First-principles data

Crystal & Space group & System & Theory & Computed band gap [eV] & experiment \\
\hline
barium molybdate & P2$_{1}$/m & (001) facet, t$_{film}$ = 22.4 Å & hybrid DFT (HSE06) & 5.67 & bulk BaMoO4 (I41/a): band gap = 4.43 eV (Urbach fit of absorption edge) \\
Ca2LuSbO6 & R-3 & - & r2SCAN+D4 & 4.47 & - \\
zirconium tin selenide ZrSn$_{3}$Se$_{8}$ & P2/m & freestanding sheet, number of layers: 2 & rVV10 & 0.16 & - \\
Mn$_2$YGe$_2$ & I4/mmm, No. 139 & (1 0 0) face, 3.9 Å thick & DFT (r2SCAN) & 0.00 & - \\
Co$_{2}$Ni$_{3}$ intermetallic & I4/mmm & (110) facet, t$_{film}$ = 3.4 Å & WC & 0.00 & - \\
scandium ruthenium phosphide ScRu$_{2}$P$_{2}$ & I4/mmm & (100) facet, t$_{film}$ = 6.0 Å & hybrid DFT (HSE06) & 0.00 & - \\
Mg$_{4}$SiGeSe$_{8}$ & F$\bar{4}$3m & - & hybrid DFT (HSE06) & 0.43 & - \\
ScAgZnAl intermetallic & F$\bar{4}$3m & (110) facet, t$_{film}$ = 9.1 Å & hybrid DFT (HSE06) & 0.00 & - \\
niobium molybdenum arsenide NbMoAs$_{3}$ & Cm & - & hybrid DFT (HSE06) & 0.00 & - \\
mercury zinc selenide HgZnSe$_{2}$ & I$\bar{4}$2d & - & N12-SX & 0.92 & - \\
palladium nickel phosphide PdNi$_{2}$P & Cmcm & - & hybrid DFT (HSE06) & 0.00 & - \\
ZrNbO$_{4}$F & C2/m & - & DFT (r2SCAN) & 4.43 & - \\
CoPt$_{3}$Cu$_{3}$Ni intermetallic & C2 & - & PBEsol+DMFT & 0.00 & - \\
ruthenium cobalt nickel silicide Ru$_{2}$Co$_{2}$NiSi$_{10}$ & - & film with its surfaces parallel to the (110) planes, thickness t ≈ 9 Å (ordered-cell indices) & hybrid DFT (HSE06) & 0.00 & - \\
LaRuPdSi2 & I-4m2 & (100) surface, 12.3 Å film & hybrid DFT (HSE06) & 0.00 & - \\
CaLaCuGa & F-43m & (110) surface, 12.8 Å film & HSE12s & 0.00 & - \\